Computed values

When CsSc(SeO$_{4}$)$_{2}$ (P$\bar{3}$m1) is calculated with HSE06, the magnetic moment is 0.0 μB/atom.

We ran r²SCAN on ZnBe$_{5}$N$_{4}$ (P$\bar{3}$m1) and found that its magnetic moment is 0.0 μB/atom.

When BaPrNiO4 (Cmmm) is calculated with r²SCAN (remark: 4f moments left out), the magnetic moment is 0.0 μB/atom.

We ran LDA on SrPb$_{3}$ (P6$_{3}$/mmc) and found that its cell volume per atom is 30 A^3/atom. In the lab, SrPb3 (P4/mmm) shows a volume of 30.84 Å³/atom (diffraction).

When Cs$_{3}$Fe$_{4}$S$_{6}$ (P$\bar{1}$) is calculated with r²SCAN, the calculated band gap is 0.8 eV.

We ran r²SCAN+rVV10 on NaPdF$_{6}$ (R$\bar{3}$) and found that its cell volume per atom is 13 A^3/atom.

When Li$_{3}$La$_{3}$Sb$_{4}$ (I$\bar{4}$3d) is calculated with HSE06, the calculated band gap is 0.6 eV.

We ran PBE on Sc2MgNi2 (P4/mbm) and found that its magnetic moment is 0.0 μB/atom.

When BaThF6 (P-6m2) is calculated with HSE06, the calculated lowest direct bandgap is 7.70 eV, the calculated E$_{g}$ (with SOC) is 7.52 eV, the theoretical density is 6.63 g/cm^3 and the formation energy with respect to competing phases is 111 meV atom⁻¹. In the lab, BaThF6 (phase not stated) shows a density of 6.7 g/cm³.

We ran r²SCAN on Lu3AlO6 (Cmc21) and found that its theoretical density is 8.74 g/cm^3, its formation energy with respect to competing phases is 30 meV atom⁻¹ and its cohesive energy E$_{c}$ is 7.07 eV per atom.

When CoB (Pnma) is calculated with r²SCAN, the cell volume per atom is 8 A^3/atom. In experiments on it, the volume is 7.86 Å³/atom (diffraction).

We ran r²SCAN on B20 NiSi (P2$_{1}$3) and found that its shear modulus of elasticity is 45.8 GPa and its Young's modulus of elasticity is 128 GPa. As measured, NiSi (Pnma) has a Young's modulus of 132 GPa (average for polycrystalline thin film).

When NaV$_{2}$HSe$_{2}$ (C2/m) is calculated with HSE06, the calculated lowest direct bandgap is 1.97 eV and the theoretical density is 4.26 g/cm^3.

When CeBC (C2/m) is calculated with r²SCAN, the E$_{f}$ is -0.5 eV per atom.

We ran r²SCAN on LiC$_{6}$I (P3) and found that its E$_{f}$ is -0.3 eV per atom.

When AgScSe2 (P212121) is calculated with r²SCAN+rVV10, the cell volume per atom is 22 A^3/atom.